First-principles data

* griceite (lithium fluoride): HSE06 average volume per atom 8.1 Å3/atom; vs experimental value: volume = 8.17 Å³/atom (diffraction)